DFT results

At the hybrid DFT (HSE06) level, Sr8RuIr3 [Pm-3m] shows a bulk modulus B of 38 GPa.
As measured, unstrained InSe (P-6m2) has a highest zone-centre phonon of 226 cm⁻¹ (Raman scattering). According to r²SCAN+D3(BJ), ε-InSe [P-6m2] (+1.6% uniaxial deformation along [0001]) (remark: without LO-TO splitting) has a top zone-centre optical mode of 229 1/cm.